1. B2Br3I3 (space group Pm), at 4 GPa: PBEsol+D3 calculated smallest direct gap 2.510 eV
2. tetraiodomethane (space group I-42m), uniaxial [110] strain of +1.6%, laterally clamped: LDA calculated smallest direct gap 0.581 eV
3. AgYPo2 (space group R-3m): r2SCANh calculated smallest direct gap 1.961 eV
4. CaRhO6Br (space group P312): B1WC calculated smallest direct gap 2.627 eV
5. Cd2HgZnTe4 (space group Cm): r²SCAN calculated smallest direct gap 0.739 eV
6. cadmium aluminum oxide (space group Imma), +4.5% (001) biaxial strain: r2SCAN+SOC calculated smallest direct gap 2.418 eV
7. In3BP4 (space group Imm2), +2.4% (001) biaxial strain: HSE06 (remark: doubtful) calculated smallest direct gap 0.824 eV
8. BeAs2 (space group P21/c), at 5 GPa: GAM calculated smallest direct gap 0.993 eV
9. Al3N2As (space group Cmc21), +2.25% (001) biaxial strain: HSE06 calculated smallest direct gap 2.836 eV, hole mass (harmonic mean over directions) 0.933 m_e, energy relative to the unstrained cell 13.24 meV/atom, mean in-plane stress, positive in tension 6.799 GPa
10. Sn3P4 (space group P-43m), +0.8% (111) biaxial strain: HSE06 calculated smallest direct gap 1.539 eV, median energy of the optical transitions 4.470 eV, energy relative to the unstrained cell 1.121 meV/atom, mean in-plane stress, positive in tension 0.905 GPa
11. LuScCu2O2Se2 (space group P4mm), at 10 GPa: HSE06 calculated smallest direct gap 2.716 eV
12. CuGaSnSe4 (space group I-4), +2% biaxial strain in the (001) plane, other dimensions held: HSE06 calculated smallest direct gap 1.581 eV, energy relative to the unstrained cell 3.847 meV/atom, mean in-plane stress, positive in tension 1.321 GPa
13. Na2NbVS4 (space group P-6m2): HSE06 calculated smallest direct gap 0.543 eV
14. Na4UO5 (space group I4/m): SOGGA11 calculated smallest direct gap 2.399 eV
15. C6H7FO3 (space group P1), at 2 GPa: HSE06+D3 calculated smallest direct gap 6.878 eV, hole mass (harmonic mean over directions) 6.069 m_e
16. Zr4SnSe10 (space group C2/m): SCAN+rVV10 calculated smallest direct gap 0.890 eV
17. ScHI2 (space group R3m), under +1.5% shear between [1-100] and [0001]: optB88-vdW calculated smallest direct gap 2.482 eV
18. ZrTiSe2H2Br2 (space group R3m), -1.5% biaxial strain in the (0001) plane: GW (G0W0 from r2SCAN) calculated smallest direct gap 2.614 eV
19. C4H2N10O7 (space group Pc): SOGGA11 calculated smallest direct gap 2.188 eV
20. molybdic oxide (space group Cmcm), uniaxial [100] strain of +2%, laterally clamped: r2SCAN+rVV10 calculated smallest direct gap 1.133 eV; vs observed: MoO3 (orthorhombic alpha-MoO3, Pnma): smallest direct gap = 3.2 eV (nanostructure, diffuse reflectance spectroscopy)
21. TlCu2BiCl6 (space group R-3): DD-r2SCANH calculated smallest direct gap 4.074 eV
22. Cu2CoAlO4 (space group P-3m1): LDA calculated smallest direct gap 0.830 eV
23. C8H2Cl4O4 (space group C2/m), at 4.5 GPa: DD-r2SCANH calculated smallest direct gap 5.501 eV
24. C22H12N2O2S (space group P-1): LDA calculated smallest direct gap 0.911 eV